DFT results

HfSnO4 (space group I-4m2); DFT-r2SCAN; V/N 13.8 Å3/atom
Ta5BSn3 (space group P63/mcm); DFT-r2SCAN; V/N 17.5 Å3/atom
NiZnAs (space group F-43m); DFT-r2SCAN; V/N 14.8 Å3/atom
NaAlGeSe4 (space group I-4); DFT-HSE06; V/N 27.4 Å3/atom
Pb5STe2Se2 (space group Imm2), +1.5% uniaxial strain along [010]; PET-OMAD-S (machine-learned potential); V/N 30.3 Å3/atom
Sn5Zn2Se3Te4 (space group Imm2); PET-OMAD-S (machine-learned potential); V/N 26.5 Å3/atom
Np2Te5 (space group P42/nmc), +0.5% uniaxial strain along [110]; DFT-r2SCAN; V/N 30.1 Å3/atom
Sr2SnAs2 (space group Immm); DFT-r2SCAN; V/N 27.9 Å3/atom
CaSn2Te3 (space group P-3m1), -2% equibiaxial strain in (0001); PET-OMat-S (machine-learned potential); V/N 32.6 Å3/atom
KMgCl3 (space group Pm-3m); DFT-PBEsol; V/N 24.2 Å3/atom
Pb3MgSe4 (space group R-3m), uniaxial strain ε = -0.75% along [1-100]; DFT-r2SCAN; V/N 27.1 Å3/atom
MgLu2S3 (space group P-3m1); DFT-PBEsol; V/N 18.4 Å3/atom
PtPdTe3Se (space group P3m1); PET-OMAD-S (machine-learned potential); V/N 22.8 Å3/atom
SbF3 (space group Ama2); r²SCAN+D3(BJ); V/N 15.3 Å3/atom; vs lab value: volume = 16.76 Å³/atom (diffraction)
Co4PdCu (space group P-6); DFT-r2SCAN; V/N 11.7 Å3/atom
BaCo3Cu2 (space group P6/mmm); DFT (LDA); V/N 14.4 Å3/atom